Calculated properties

| formula | space group | case | experiment | method | remark | result |
|---|---|---|---|---|---|---|
| Ti8Si5Ge3 | C2/m | - | - | MACE-MPA-0 (machine-learned potential) | doubtful | frequency of the lowest Γ-point optical mode (negative values denote imaginary frequencies) -68.42 cm-1 |
| AgInCl4 | C2/m, #12 | (100) plane strained biaxially by -0.75% | - | DFT-LDA | - | frequency of the lowest Γ-point optical mode (negative values denote imaginary frequencies) 37.66 cm-1 |
| Mg3Cd2Zn3Te8 | Cmm2 | - | - | PET-OMat-S (machine-learned potential) | - | frequency of the lowest Γ-point optical mode (negative values denote imaginary frequencies) 36.72 cm-1 |
| Ir6GeSi2 | P-6, #174 | - | - | PET-OMAD-S (machine-learned potential) | - | frequency of the lowest Γ-point optical mode (negative values denote imaginary frequencies) -70.10 cm-1 |
| WMoSe4 | Pmma, #51 | (100) plane strained biaxially by +1% | - | PBE+D3(BJ) | - | frequency of the lowest Γ-point optical mode (negative values denote imaginary frequencies) 27.26 cm-1; ⟨ε∞⟩ 13.80; isotropically averaged refractive index n(λ → ∞) 3.715 |
| Cd6S2Se3Te | P3m1, #156 | - | - | DFT-LDA | - | frequency of the lowest Γ-point optical mode (negative values denote imaginary frequencies) 20.28 cm-1 |
| NbCrN | P4/nmm, #129 | -1.5% biaxial strain in (001), no Poisson relaxation | - | PET-MAD-S 1.6 (machine-learned potential) | - | frequency of the lowest Γ-point optical mode (negative values denote imaginary frequencies) 142.6 cm-1 |
| CaZn3S4 | Amm2, #38 | - | - | MACE-MPA-0 (machine-learned potential) | - | frequency of the lowest Γ-point optical mode (negative values denote imaginary frequencies) 23.11 cm-1 |
| alpha-cristobalite SiO2 | P43212 | +2.25% shear strain between [001] and [100] | unstrained SiO2 (P41212): electronic permittivity = 2.2 (along c); unstrained SiO2 (low-cristobalite, P41212): refractive index = 1.487 (at 589 nm, 298 K, synthetic, mean index, white light, immersion) | DFT-LDA | - | frequency of the lowest Γ-point optical mode (negative values denote imaginary frequencies) 45.83 cm-1; ⟨ε∞⟩ 2.316; isotropically averaged refractive index n(λ → ∞) 1.522 |
| Ge2Si4C | Cm, #8 | - | - | PET-OMAD-S (machine-learned potential) | - | frequency of the lowest Γ-point optical mode (negative values denote imaginary frequencies) 81.02 cm-1 |
| MgS | P3m1, #156 | - | MgS (Fm-3m): refractive index = 2.271 (at 589 nm, 298 K); MgS (rock-salt, Fm-3m): electronic permittivity = 5.11 | r²SCAN | - | frequency of the lowest Γ-point optical mode (negative values denote imaginary frequencies) 36.64 cm-1; ⟨ε∞⟩ 3.760; isotropically averaged refractive index n(λ → ∞) 1.939; optical anisotropy Δn (ne − no) 0.005 |
| spinel CdAl2S4 | - | - | - | SevenNet-0+D3(BJ) (machine-learned potential) | - | frequency of the lowest Γ-point optical mode (negative values denote imaginary frequencies) 94.33 cm-1 |
| HgCdSe2 | P3m1, #156 | sheared by +3% between the [1-100] and [0001] axes | - | GGA-PBEsol | - | frequency of the lowest Γ-point optical mode (negative values denote imaginary frequencies) 24.09 cm-1 |
| MgSnN2 | P3m1, #156 | - | - | GGA-PBE | - | frequency of the lowest Γ-point optical mode (negative values denote imaginary frequencies) 128.6 cm-1 |
| SrAuAs | P63/mmc, #194 | (10-10) plane strained biaxially by +1.5% | - | r²SCAN | - | frequency of the lowest Γ-point optical mode (negative values denote imaginary frequencies) 47.67 cm-1 |
| MgCdHg2S4 | Pmm2, #25 | - | - | PET-MAD-S 1.6 (machine-learned potential) | - | frequency of the lowest Γ-point optical mode (negative values denote imaginary frequencies) 23.39 cm-1 |
| In2AlSbAs2 | I-4m2, #119 | (001) plane strained biaxially by -1% | - | GGA-PBE | - | frequency of the lowest Γ-point optical mode (negative values denote imaginary frequencies) 39.14 cm-1 |
| Si5Ge7 | C2, #5 | - | - | GFN1-xTB (tight binding) | - | frequency of the lowest Γ-point optical mode (negative values denote imaginary frequencies) 59.66 cm-1 |
| Ga2NP | P3m1 | on the lattice of Al2NP | - | DFT-LDA | - | frequency of the lowest Γ-point optical mode (negative values denote imaginary frequencies) 83.12 cm-1 |
| TiPd3Al2 | P-3m1 | - | - | EAM (force field) | - | frequency of the lowest Γ-point optical mode (negative values denote imaginary frequencies) 70.75 cm-1 |
| MgYAuPb | F-43m, #216 | +2% biaxial strain in (001), no Poisson relaxation | - | GGA-PBE | - | frequency of the lowest Γ-point optical mode (negative values denote imaginary frequencies) 41.01 cm-1 |
| AlAs | - | (001) plane strained biaxially by -3% | unstrained AlAs (F-43m): electronic permittivity = 8.16 (300 K) | GGA-PBEsol | - | frequency of the lowest Γ-point optical mode (negative values denote imaginary frequencies) 363.3 cm-1; ⟨ε∞⟩ 9.516 |
| B2 WMo | Pm-3m, #221 | uniaxial strain ∥ [111]: -4.5%, transverse dimensions constant | - | PET-OMAD-S (machine-learned potential) | - | frequency of the lowest Γ-point optical mode (negative values denote imaginary frequencies) 198.4 cm-1 |
| 3R-InSe | - | - | - | PET-OMat-S+D3(BJ) (machine-learned potential) | - | frequency of the lowest Γ-point optical mode (negative values denote imaginary frequencies) 39.26 cm-1 |